| crystal | symmetry | case | measured | functional | remark | result |
|---|---|---|---|---|---|---|
| tetragonal MoGe | P4/nmm | - | - | PBEsol | - | ρλ along the c-axis 27.90 10⁻¹⁶ Ω m² |
| B8 AlAs | - | uniaxially strained by -1% along [0001] | unstrained AlAs (zinc blende, F-43m): highest zone-centre phonon 363 cm⁻¹ (Raman) | LDA | without LO-TO splitting | ω_max(Γ) 411 cm⁻¹ |
| rhombohedral WSTe | R3m | - | - | optB88-vdW | - | volume per atom 22 Å³/atom |
| triclinic ordered BaSrTiTe3.5Se0.5 | P1 | - | - | HSE06 | - | volume per atom 36 Å³/atom |
| monoclinic SrCuYSe3 | P21/m | - | - | PET-OMAD-S+D3(BJ) (machine-learned potential) | - | volume per atom 23 Å³/atom |
| cubic LiHfPtGa | F-43m | - | - | PET-OMAD-S (machine-learned potential) | without LO-TO splitting | ω_max(Γ) 386 cm⁻¹ |
| hexagonal Zr6CoSe2 | P-62m | - | - | MACE-MPA-0 (machine-learned potential) | - | C44 67.71 GPa; Hill-averaged Poisson ratio 0.330; v_L (polycrystal) 5.437 km s⁻¹; shear sound speed (polycrystalline) 2.742 km s⁻¹; θ_D from the mean sound velocity 341.4 K |
| monoclinic CdSnSiO5 | C2/c | - | - | HSE06 | - | computed E_g^dir 4.250 eV |